Formula, Symmetry, Case, Functional, Remark, Result, expt.
Sn2BaLi, "Cmcm, no. 63", -, r2SCAN meta-GGA, -, E_f -0.63 eV atom⁻¹, -
CsCl-type TlY, "Pm-3m, no. 221", -, r2SCAN meta-GGA, -, spectral width of the transparent region above the lowest plasmon frequency 0.62 eV; hyperbolic window width ΔE 0.00 eV; CIELAB chroma 4; CIE L* 84; a* -2; b* 2, -
Cd2SbI, "Pna21, no. 33", -, DD-r2SCANH with spin-orbit coupling, -, computed bandgap energy 1.70 eV, -
AcTe, "Fm-3m, no. 225", -, "phonons alone in r2SCAN, at 300 K", -, "electron λ_mfp (300 K, r2SCAN) 5.1 nm", -
PSCl, "Ama2, no. 40", -, r2SCAN+D4, -, E_f -0.46 eV atom⁻¹, -
BaCaTe2S6, R3, -, r2SCAN+rVV10, -, E_f -0.97 eV atom⁻¹, -
PdCsCl3, "Pm-3m, no. 221", -, r2SCAN+rVV10, -, calculated density 4.67 g cm⁻³; atomisation energy per atom 3.26 eV atom⁻¹, -
Al5Ta3C2, "P-3m1, no. 164", -, "r2SCAN, from the optical spectrum", -, Drude plasma frequency 4.27 eV, -
orthorhombic KBF4, -, -, HSE06 hybrid DFT, -, computed smallest direct gap 10.86 eV, -
SnAl3Dy2La10, "Pm, no. 6", -, isotropic Eliashberg theory in r2SCAN, -, isotropic Migdal–Eliashberg critical temperature 7.9 K, -
WBe3N4, "P-43m, no. 215", -, r2SCAN meta-GGA, -, net magnetization 0.00 Bohr magnetons per atom, -
WTe2, "Pmn21, no. 31", -, r2SCAN+rVV10, -, E_f -0.12 eV atom⁻¹, "formation enthalpy -38 kJ/mol (single crystal, 298.15 K, fluorine combustion calorimetry)"
InCuP2Se6, "R3, no. 146", -, HSE06+D3, -, computed bandgap energy 1.96 eV, -
NaBeH3, R-3c, -, HSE06 hybrid DFT, without LO-TO splitting, maximum zone-center phonon frequency (no LO-TO splitting) 1832 cm⁻¹, -
BeTi2N3, P63mc, -, r2SCAN+rVV10, -, hyperbolic window width ΔE 0.78 eV; CIELAB chroma 6; CIE L* 61; a* -5; b* 2; lowest principal plasma energy 0.39 eV, -
ScRhPdSn, F-43m, -, r2SCAN meta-GGA, -, calculated density 9.13 g cm⁻³; energy above the convex hull of competing phases 44 meV/atom; atomisation energy per atom 5.08 eV atom⁻¹; DOS at the Fermi level 0.58 per eV per atom, -
TiO, "Pm-3m, no. 221", -, r2SCAN meta-GGA, -, volume per atom 11.1 Å^3/atom, TiO (Fm-3m): volume 9.89 Å³/atom (diffraction)
BiBr, "Cmcm, no. 63", -, r2SCAN+rVV10, -, volume per atom 35.3 Å^3/atom, BiBr (C2/m): volume 33.90 Å³/atom (diffraction)
Ga2Mg2Li, "R-3m, no. 166", -, DFT (PBEsol), -, E_f -0.11 eV atom⁻¹, -
YPb2OF5, "Imm2, no. 44", -, DFT (PBEsol), -, calculated density 7.02 g cm⁻³, -
InKI2, "R-3m, no. 166", -, HSE06 hybrid DFT, -, computed bandgap energy 3.20 eV, -
SnAl2Cu7, "Amm2, no. 38", -, r2SCAN meta-GGA, -, computed bandgap energy 0.00 eV, -
Au4CaLi2, "I4/mmm, no. 139", -, "phonons alone in PBEsol, at 300 K", -, electron MFP at 300 K 16.3 nm, -
Cs3PO4, "Imm2, no. 44", "gap: HSE06, wavelength: 589, thickness: 500", r2SCAN with independent particles and HSE06's gap, -, high-frequency dielectric constant ε∞ in the independent-particle approximation 2.73, -
chalcopyrite CdGeAs2, I-42d, -, r2SCAN+D4, -, E_f -0.14 eV atom⁻¹, formation enthalpy -64.8 kJ/mol
Tc5ZnGa3Si6, P-1, -, r2SCAN meta-GGA, -, net magnetization 0.00 Bohr magnetons per atom, -
hexagonal La2O2S, -, temperature: 300, "Boltzmann equation in PET-MAD, on a structure that the potential relaxed and DFT didn't", -, "average κL at 300 K (MLIP, BTE) 9.55 W/mK; lattice thermal conductivity (LTC) along the highest-LTC direction, MLFF-based BTE, 300 K 10.20 W/mK; lattice thermal conductivity along the least conductive direction at 300 K (BTE, machine-learned potential) 8.24 W/mK; lattice thermal conductivity anisotropy ratio κ_max/κ_min at 300 K (BTE, machine-learned potential) 1.24; mean phonon thermal conductivity κph at 300 K for isotopically pure material (Boltzmann transport, machine-learned force field) 9.57 W/mK; average phonon linewidth as a percentage of frequency at 300 K from a BTE calculation with a machine learning potential (MLP) 1.8 %", "thermal conductivity 0.05 W/(cm K) (hexagonal, single crystal)"
Sr2RhGe, P4/nmm, -, r2SCAN meta-GGA, -, net magnetization 0.00 Bohr magnetons per atom, -
ZnLa2, "Pnma, no. 62", -, r2SCAN meta-GGA, -, computed bandgap energy 0.00 eV, -
S phase (Al2CuMg), -, "wavelength: 532, thickness: 10", "PBEsol, from the optical spectrum", -, Drude plasma frequency 6.49 eV, -
tetragonal InTlSe2, "I4/mcm, no. 140", -, HSE06 hybrid DFT, -, computed bandgap energy 1.10 eV, band gap 1.12 eV (thermal gap from electrical transport)
TaRb3S4, "Pnma, no. 62", -, r2SCAN+rVV10, -, volume per atom 31.5 Å^3/atom, -